Calculated properties

Crystal; Space group; Case; Theory; Remark; Result; observed
rhombohedral GaAlO₃; No. 155; -; PET-OMAD-S (machine-learned potential); without LO-TO splitting; top optical phonon 693 cm⁻¹; -
monoclinic Cu₂BiSbS₄; No. 11; +2.4% [010] uniaxial strain; PBE; -; volume 22.1 Å³ per atom; -
SbSeI; Pnma; +1% uniaxial strain along [100], other dimensions held; PBEsol+D3(BJ); -; computed band gap 1.26 eV; unstrained SbSeI (Pnma): band gap 1.7 eV
monoclinic Ga₂AlAs₃; No. 8; -; PBE+D3(BJ); doubtful: it includes the strain energy of another functional's geometry; energy relative to the Imm2 order -0.292 meV/atom; -
monoclinic TaNbC₂; No. 12; in the TaNbN₂ lattice; PBE; -; density of states within about 0.2 eV of the Fermi level 0.340 states/eV per atom; -
monoclinic InCrV₂O₈; No. 12; -3% equibiaxial strain in (001); PBE; -; computed band gap 1.27 eV; -
rhombohedral GaB₄N₅; No. 160; -; r2SCAN; -; hole mass (harmonic mean over directions) 0.883 m_e; -
tetragonal Pb₂SnZrO₆; No. 123; -; SevenNet-l3i5 (machine-learned potential); -; "shear modulus (Hill average) 74.01 GPa; Young's modulus (Hill average) 190.6 GPa; elastic constant C11 246.9 GPa; elastic constant C12 119.3 GPa; elastic constant C13 86.92 GPa; elastic constant C33 266.1 GPa"; -
tetragonal YIn₄N₅; No. 139; -; PBEsol; -; computed band gap 0.00 eV; -
rhombohedral In₆MoO₁₂; No. 148; -; PET-OMAD-S (machine-learned potential); -; "elastic constant C44 72.86 GPa; Poisson's ratio (Hill average) 0.319; longitudinal speed of sound in a polycrystal 5.937 km/s; transverse speed of sound in a polycrystal 3.059 km/s; elastic Debye temperature 441.5 K"; -
BaFe2Se4; P6322; -; PBEsol; -; energy of formation -0.64 eV per atom; -
Sc₂BiSbSe₄Te₂; -; nanosheet; r2SCAN; doubtful; mean electron mass 0.73 electron masses; -
rhombohedral V₄S₇Se; No. 160; in the Hf₄S₇Se lattice; LDA; -; net moment 0.33 μB per atom; -
YSc2Al2N5; R3m; -3% biaxial strain in the (0001) plane; PBEsol; -; strain normal to the (0001) plane 1.213 %; -
orthorhombic Bi₂MoO₆; No. 64; -; HSE06@PBE; -; computed smallest direct gap 1.216 eV; -
orthorhombic Ni₃Zn₃GaSb; No. 38; -2.4% equibiaxial strain in (001); PBEsol; -; "lattice constant a 4.124 Å; lattice constant b 5.287 Å; lattice constant c 9.817 Å; density 8.747 g/cm³; mean distance to the nearest neighbour 2.487 Å; shortest distance from Ga to its first shell of neighbours 2.458 Å"; -
Ru2Ir5Co5; P3m1; -1.5% biaxial strain in the (0001) plane; PBEsol; -; strain normal to the (0001) plane 1.041 %; -
cubic MnS₂; No. 227; -; r2SCAN; doubtful: it includes the strain energy of another functional's geometry; energy of formation -0.77 eV per atom; MnS2 (Pa-3): formation enthalpy -210 kJ/mol (298 K, thermochemical tables)
orthorhombic AuBiBr₄; No. 65; -; LDA; doubtful; hole mass (harmonic mean over directions) 0.971 m_e; -
trigonal ScTaInC; No. 156; P3m1 atomic arrangement with 17% mixed pairs; PET-MAD-S 1.6 (machine-learned potential); -; energy of formation -0.64 eV per atom; -
tetragonal Ba₂ScTaO₆; No. 123; -; PBE; -; volume 14.3 Å³ per atom; -
monoclinic Zr₃Si₃N₈; No. 5; -; HSE06@PBE; -; computed smallest direct gap 2.857 eV; -
tetragonal KScIrO₄; No. 107; -; r2SCAN; -; density of states within about 0.2 eV of the Fermi level 0.637 states/eV per atom; -
tetragonal Pd₂GeSi; No. 99; -; PET-OMat-S (machine-learned potential); -; bulk modulus 134 GPa; -
orthorhombic CoPtPdMn; No. 47; -1.6% [010] uniaxial strain; MACE-MPA-0 (machine-learned potential); -; volume 14.1 Å³ per atom; -
orthorhombic RuAgCuIn; No. 47; -; PBEsol; -; energy of formation 0.15 eV per atom; -
orthorhombic MnFe₂CoNi₈; No. 25; -0.8% equibiaxial strain in (010); MEAM (force field); -; "energy relative to the unstrained cell 1.194 meV/atom; mean in-plane stress, positive in tension -2.149 GPa"; -
MoS₂; -; nanosheet, uniaxially strained by -2% along a shortest lattice vector; HSE06; -; ionization potential 6.30 eV; -
gahnite (ZnAl₂O₄); -; -; rigid-ion Morse (force field); -; volume 9.3 Å³ per atom; volume 9.44 Å³/atom (diffraction)
AlNbAs₂Cl₂; -; nanosheet; PBEsol; doubtful; ionization potential 5.01 eV; -
ScAlO3; R3c; -; PW91; doubtful; mean electron mass 2.89 electron masses; -
monoclinic PbSnO₂; No. 11; -; SevenNet-l3i5 (machine-learned potential); doubtful: it includes the strain energy of another functional's geometry; energy relative to the Pmma order 1.067 meV/atom; -